Calculated properties

At the DFT (PBEsol) level, Be1 Mg1 O2 in Pmc21, No. 26 shows an average lattice thermal conductivity at 300 K of 23.78 W/(m K) and an isotropic average of the lattice thermal conductivity tensor at 300 K in the absence of isotopic disorder of 24.21 W/(m K). At the PET-OMAD-S (machine-learned potential) level, B1 Ga1 P2 in P-4m2, No. 115 (uniaxial strain ε = -1% along [001]) shows an average lattice thermal conductivity at 300 K of 83.04 W/(m K), a lattice thermal conductivity κ_⊥ (normal to c) at 300 K of 95.00 W/(m K), a c-axis lattice thermal conductivity at 300 K of 59.13 W/(m K) and an isotropic average of the lattice thermal conductivity tensor at 300 K in the absence of isotopic disorder of 90.88 W/(m K). According to DFT (PBEsol), Be3 S7 Se1 Zn5 in P3m1, No. 156 (remark: doubtful) has an average lattice thermal conductivity at 300 K of 13.57 W/(m K). At the PET-OMAD-S+D3(BJ) (machine-learned potential) level, ordered Hf0.75Zr0.25S2 in C2/m, No. 12 shows an average lattice thermal conductivity at 300 K of 3.340 W/(m K) and an isotropic average of the lattice thermal conductivity tensor at 300 K in the absence of isotopic disorder of 3.355 W/(m K). According to DFT (PBEsol), HfO2 in Pbcn (remark: doubtful: two programs disagree under PBEsol) has an average lattice thermal conductivity at 300 K of 10.59 W/(m K) and an isotropic average of the lattice thermal conductivity tensor at 300 K in the absence of isotopic disorder of 10.62 W/(m K). In experiments on HfO2 (phase not stated), the thermal conductivity is 1.1 W/(m K) (298 K). According to DFT (r2SCAN), ordered MgSe0.75S0.25 in P63mc, No. 186 has an average lattice thermal conductivity at 300 K of 13.56 W/(m K), a lattice thermal conductivity κ_⊥ (normal to c) at 300 K of 12.73 W/(m K), a c-axis lattice thermal conductivity at 300 K of 15.21 W/(m K) and an isotropic average of the lattice thermal conductivity tensor at 300 K in the absence of isotopic disorder of 14.31 W/(m K). At the PET-OMAD-S (machine-learned potential) level, Ca1 Mg6 N6 Sr2 in P-31m, No. 162 shows an average lattice thermal conductivity at 300 K of 7.708 W/(m K), a lattice thermal conductivity κ_⊥ (normal to c) at 300 K of 8.392 W/(m K), a c-axis lattice thermal conductivity at 300 K of 6.340 W/(m K) and an isotropic average of the lattice thermal conductivity tensor at 300 K in the absence of isotopic disorder of 7.813 W/(m K). At the DFT (r2SCAN) level, BC8 silicon (under 1.5 GPa pressure) (remark: doubtful: two programs disagree under PBEsol; metallic, and in good metals electrons carry most of the heat; the lattice part leaves out scattering by electrons, so may be too high) shows an average lattice thermal conductivity at 300 K of 33.55 W/(m K) and an isotropic average of the lattice thermal conductivity tensor at 300 K in the absence of isotopic disorder of 34.63 W/(m K). Experiment gives Si (Ia-3) at ambient pressure a thermal conductivity of 20 W/(m K) (polycrystal, 300 K, measured total). At the DFT (r2SCAN) level, lithium peroxide in Pnma, No. 62 shows an average lattice thermal conductivity at 300 K of 7.504 W/(m K) and an isotropic average of the lattice thermal conductivity tensor at 300 K in the absence of isotopic disorder of 7.536 W/(m K). At the DFT (r2SCAN) level, ordered Mg0.5Zn0.5O in I41/amd, No. 141 (uniaxial strain ε = -2.4% along [001]) shows an average lattice thermal conductivity at 300 K of 18.08 W/(m K), a lattice thermal conductivity κ_⊥ (normal to c) at 300 K of 18.03 W/(m K), a c-axis lattice thermal conductivity at 300 K of 18.19 W/(m K) and an isotropic average of the lattice thermal conductivity tensor at 300 K in the absence of isotopic disorder of 18.35 W/(m K). According to r2SCAN+D3(BJ), zirconium(IV) sulfide in P63mc, No. 186 has an average lattice thermal conductivity at 300 K of 11.04 W/(m K), a lattice thermal conductivity κ_⊥ (normal to c) at 300 K of 15.24 W/(m K), a c-axis lattice thermal conductivity at 300 K of 2.640 W/(m K) and an isotropic average of the lattice thermal conductivity tensor at 300 K in the absence of isotopic disorder of 11.23 W/(m K). Measurements on ZrS2 (P-3m1) find a thermal conductivity of 2.22 W/(m K). According to PET-OMat-S+D3(BJ) (machine-learned potential), ordered In0.2Al0.8P0.2As0.8 in R3m, No. 160 (biaxially strained by +2% in the (0001) plane) has an average lattice thermal conductivity at 300 K of 18.17 W/(m K), a lattice thermal conductivity κ_⊥ (normal to c) at 300 K of 23.46 W/(m K) and an isotropic average of the lattice thermal conductivity tensor at 300 K in the absence of isotopic disorder of 18.18 W/(m K). At the PET-OMat-S+D3(BJ) (machine-learned potential) level, Zn2SiO4 in I-42m (at 6 GPa) shows an average lattice thermal conductivity at 300 K of 14.53 W/(m K), a lattice thermal conductivity κ_⊥ (normal to c) at 300 K of 13.06 W/(m K), a c-axis lattice thermal conductivity at 300 K of 17.45 W/(m K) and an isotropic average of the lattice thermal conductivity tensor at 300 K in the absence of isotopic disorder of 15.03 W/(m K). According to PET-MAD-S 1.6 (machine-learned potential), Bi1 In2 Sb1 in I-42d, No. 122 has an average lattice thermal conductivity at 300 K of 7.315 W/(m K), a lattice thermal conductivity κ_⊥ (normal to c) at 300 K of 7.343 W/(m K), a c-axis lattice thermal conductivity at 300 K of 7.257 W/(m K) and an isotropic average of the lattice thermal conductivity tensor at 300 K in the absence of isotopic disorder of 7.324 W/(m K). At the PET-OMat-S+D3(BJ) (machine-learned potential) level, copper indium sulfide in P3m1, No. 156 shows an average lattice thermal conductivity at 300 K of 4.859 W/(m K), a lattice thermal conductivity κ_⊥ (normal to c) at 300 K of 5.981 W/(m K), a c-axis lattice thermal conductivity at 300 K of 2.614 W/(m K) and an isotropic average of the lattice thermal conductivity tensor at 300 K in the absence of isotopic disorder of 4.889 W/(m K). Experimentally, CuInS2 (chalcopyrite, I-42d) has a thermal conductivity of 0.037 W/(cm K). At the PET-OMat-S+D3(BJ) (machine-learned potential) level, chalcopyrite ZnSnP2 in I-42d (+1.6% biaxial strain in the (100) plane) shows an average lattice thermal conductivity at 300 K of 37.22 W/(m K), a lattice thermal conductivity κ_⊥ (normal to c) at 300 K of 36.91 W/(m K), a c-axis lattice thermal conductivity at 300 K of 37.85 W/(m K) and an isotropic average of the lattice thermal conductivity tensor at 300 K in the absence of isotopic disorder of 42.81 W/(m K). In the lab, unstrained ZnSnP2 (I-42d) shows a thermal conductivity of 4.2 W/(m K) (polycrystal, 300 K, flash thermal diffusivity).